DFT results

GaAl2P3 in P3m1 | PBE0@PBE | calculated smallest direct gap: 3.637 eV
AlGaP2 in P-4m2, neutral P-on-Al antisite (site 1 of 2), 24-atom cell, from the pure elements | PET-OMat-S (machine-learned potential) | defect formation energy: 2.95 eV
(010)-oriented GeSi₄C surface in No. 44, thickness t = 5.4 Å | PBEsol | density of states within about 0.2 eV of the Fermi level: 0.447 states/eV per atom
CrSBr (chromium thiobromide) in No. 59 | rev-vdW-DF2 | lattice constant a: 3.522 Å | lattice constant b: 4.708 Å | lattice constant c: 7.978 Å | density: 4.117 g/cm³ | mean distance to the nearest neighbour: 2.422 Å | mean spacing of the layers: 7.978 Å [experiment: a = 3.507, b = 4.748, c = 7.934 Å (orthorhombic FeOCl-type, 160 K, Pmnm setting, neutron powder diffraction, on the paper's own axes), density 4.099 g/cm³ (single crystal, 294 K, X-ray density, single-crystal X-ray diffraction)]
TiBrCl in No. 129, neutral Ti on the Br site, 24-atom cell, μi = μi(pure element) | PBEsol (remark: doubtful: it includes the strain energy of another functional's geometry) | defect formation energy: 4.46 eV
Hf₄Al₂CN in No. 164, neutral B interstitial, 32-atom cell, μi = μi(pure element) | PBE | defect formation energy: 0.49 eV
YAlO₃ (yttrium monoaluminate) in No. 74, neutral vacant O site (5-fold site), 40-atom simulation cell | HSE06@PBE | calculated widest gap near the Fermi level: 3.429 eV | calculated gap between filled and empty levels: 2.720 eV
rutile-type silicon(IV) oxide, neutral vacant Si site, O-rich environment, 24 atoms per supercell | SevenNet-l3i5 (machine-learned potential) | defect formation energy: 6.42 eV
(010)-oriented Ge₂SiN₄ surface in No. 11, thickness t = 4.6 Å | PBEsol | surface energy: 2.46 J/m²
(111)-oriented L12 Fe₃Ni surface in No. 221, thickness t = 8.0 Å | vdW-DF | net moment: 2.08 μB per atom
MgPb3 in P-6m2, (11-20) surface, 5.3 Å film | optB88-vdW | surface energy: 0.49 J/m²
H4MnO2Br2 in C2/m | r2SCAN (remark: not the ground state) | volume: 14.7 Å³ per atom